{"formula": "MgScZr2", "sg": "Pmm2", "case": "(110) surface, 10.3 Å film", "xc": "r²SCAN", "surface formation energy [J/m^2]": 1.4}
{"formula": "SiN2", "sg": "Pa-3, No. 205", "case": "N-site Ga, sublattice concentration 1/32", "xc": "SCAN", "total magnetic moment per cell [μ_B]": 2, "largest atomic spin magnetic moment [μ_B]": 0.590}
{"formula": "PtAu3", "sg": "R-3m, No. 166", "xc": "r²SCAN", "calculated band gap [eV]": 0.0}
{"formula": "AgAl (100) surface", "sg": "P4/mmm, No. 123", "case": "4.3 Å thick layer", "xc": "HSE06", "DOS within ~0.2 eV of E_F [states/eV per atom]": 0.299}
{"formula": "Mg2HfZn3", "sg": "P4/mmm, No. 123", "xc": "PBEsol", "elastic constant C33 [GPa]": 96.04, "elastic constant C44 [GPa]": 71.42, "Poisson's ratio from the Hill-averaged bulk and shear moduli": 0.246, "isotropic aggregate V_P [km/s]": 4.393, "transverse wave speed c_T in a polycrystalline solid [km/s]": 2.551, "Debye temperature Θ_D from the average sound velocity [K]": 327.3}
{"formula": "B2 RuAl", "sg": "Pm-3m", "xc": "WC", "DOS within ~0.4 eV of E_F [states/eV per atom]": 0.766}
{"formula": "A15 V3Ir", "sg": "Pm-3n, No. 223", "case": "Ir-site As, sublattice concentration 1/8", "xc": "r²SCAN", "a-axis lattice constant [angstrom]": 4.750, "average of the 12 shortest interatomic distances from the doping site [angstrom]": 2.641, "volumetric strain based on volume per atom [%]": -0.352}
{"formula": "V2MoAl", "sg": "P42/mmc, No. 131", "xc": "MVS", "DOS within ~0.4 eV of E_F [states/eV per atom]": 1.138}
{"formula": "ordered Cd0.2Hg0.4Mg0.4S0.8Se0.2", "sg": "Imm2, No. 44", "xc": "r2SCAN+D3(BJ)", "remark": "doubtful: it includes the strain energy of another functional's geometry", "mixing enthalpy with respect to Imm2 Cd3Mg2S4Se and Imm2 Hg3Mg2S4Se [meV/atom]": 5.528}
{"formula": "Zr2N2O (010) surface", "sg": "C2/m, No. 12", "case": "8.5 Å thick layer", "xc": "HSE06", "calculated minimum direct energy gap [eV]": 2.505}
{"formula": "hcp Ba", "sg": "P63/mmc", "xc": "r2SCAN+D3(BJ)", "mean atomic volume [Å³ per atom]": 64, "measured": "Ba (Im-3m): volume 63.44 Å³/atom (300 K, diffraction)"}
{"formula": "PtNi3Cu2Al4 (11-20) surface", "sg": "P3m1, No. 156", "case": "6.0 Å thick layer", "xc": "LDA", "WF [eV]": 4.7}
{"formula": "InSiTe3", "sg": "P-31m, No. 162", "case": "In-site Fe, sublattice concentration 1/6", "xc": "r2SCAN+rVV10", "substitution energy [eV]": 1.5}
{"formula": "ordered Mg0.75Zn0.25Ga", "sg": "P-1, No. 2", "xc": "HSEsol", "DOS within ~0.4 eV of E_F [states/eV per atom]": 0.302}
{"formula": "CdZn3Te4", "sg": "P1", "case": "Hg substituting for Cd, 1 in 4", "xc": "GLLB-SC", "calculated largest energy gap near the Fermi level [eV]": 1.493, "calculated HOMO-LUMO gap [eV]": 1.493}
{"formula": "ordered In0.125Ga0.875Te0.125Se0.875", "sg": "P3m1, No. 156", "case": "Se-site Sb (site 3 of 7), sublattice concentration 1/21", "xc": "MACE-MPA-0+D3(BJ) (machine-learned potential)", "substitution energy [eV]": 1.5}
{"formula": "Sn5Ge4Si3", "sg": "Cm, No. 8", "case": "neutral vacant Ge site (next to 2 Ge and 2 Si), 36-atom simulation cell", "xc": "HSE06", "DOS within ~0.4 eV of E_F [states/eV per atom]": 0.129}
{"formula": "HfCoNiGa (110) surface", "sg": "F-43m, No. 216", "case": "4.2 Å thick layer", "xc": "PBEsol", "remark": "doubtful", "DOS within ~0.2 eV of E_F [states/eV per atom]": 0.794}
{"formula": "Ag4Al5", "sg": "C2/m, No. 12", "case": "Ag-site Mg (next to 5 Ag and 7 Al), sublattice concentration 1/12", "xc": "r²SCAN", "DOS within ~0.4 eV of E_F [states/eV per atom]": 0.313}
{"formula": "BaGaTaO5", "sg": "C2/c, No. 15", "xc": "HISS", "calculated largest energy gap near the Fermi level [eV]": 5.875, "calculated HOMO-LUMO gap [eV]": 5.875}
{"formula": "ScInAl", "sg": "P-6m2, No. 187", "xc": "r2SCAN+D3(BJ)", "DOS within ~0.2 eV of E_F [states/eV per atom]": 0.381, "mean magnitude of the group velocity on the Fermi surface [10⁵ m/s]": 5.408}
{"formula": "Fr4ZnP2", "sg": "R-3m", "xc": "DD-RSH-CAM", "calculated largest energy gap near the Fermi level [eV]": 1.430, "calculated HOMO-LUMO gap [eV]": 1.430}
{"formula": "ordered Sr0.5Ca1.5Au3Ag", "sg": "F222, No. 22", "xc": "PET-OMat-S (machine-learned potential)", "mean atomic volume [Å³ per atom]": 24}
{"formula": "LuO2", "sg": "C2/m", "case": "(010) surface, 7.1 Å film", "xc": "LDA", "CBM depth below vacuum [eV]": 2.2}
{"formula": "ScFeSi", "sg": "P4/nmm, No. 129", "xc": "optPBE-vdW", "DOS within ~0.4 eV of E_F [states/eV per atom]": 0.778}
{"formula": "HfZr2CN2 (110) surface", "sg": "I4/mmm, No. 139", "case": "4.6 Å thick layer", "xc": "r²SCAN", "mean nearest-neighbor separation [angstrom]": 2.203, "slab thickness between the outermost nuclei [angstrom]": 2.364, "minimum nearest-neighbour distance [angstrom]": 2.183}
{"formula": "MnAu2Ag", "sg": "I-4m2, No. 119", "case": "Ag-site Pd, sublattice concentration 1/9", "xc": "r²SCAN", "a-axis lattice constant [angstrom]": 4.014, "c lattice constant [angstrom]": 8.346, "average of the 12 shortest interatomic distances from the doping site [angstrom]": 2.851, "volumetric strain based on volume per atom [%]": -0.524}
{"formula": "MoSeTe", "sg": "P63mc, No. 186", "xc": "LDA", "calculated band gap [eV]": 0.6}
{"formula": "TeS", "sg": "C2", "xc": "r2SCAN+D3(BJ)", "Hill-averaged shear modulus G_H [GPa]": 9.99, "Hill-averaged Young's modulus [GPa]": 25.60, "Poisson's ratio from the Hill-averaged bulk and shear moduli": 0.282}
{"formula": "Ba7Bi3O2", "sg": "I4/mmm, No. 139", "case": "neutral vacant Ba site (site 2 of 3), 24-atom simulation cell", "xc": "r²SCAN", "mean radial shift ⟨Δr⟩ of the defect's first neighbours (negative if inward) [angstrom]": 0.249, "largest displacement magnitude among host-lattice atoms [angstrom]": 0.295}
{"formula": "ordered Sr0.75Ca0.25Rh2", "sg": "Cm, No. 8", "xc": "HSE06", "remark": "doubtful: the average over energy may be far from the value at the Fermi level itself, and can even change the other way", "DOS within ~0.4 eV of E_F [states/eV per atom]": 0.611}
{"formula": "Ba2Au", "sg": "Fd-3m, No. 227", "xc": "SevenNet-0 (machine-learned potential)", "isotropic aggregate V_P [km/s]": 2.126, "transverse wave speed c_T in a polycrystalline solid [km/s]": 1.016, "Debye temperature Θ_D from the average sound velocity [K]": 90.26}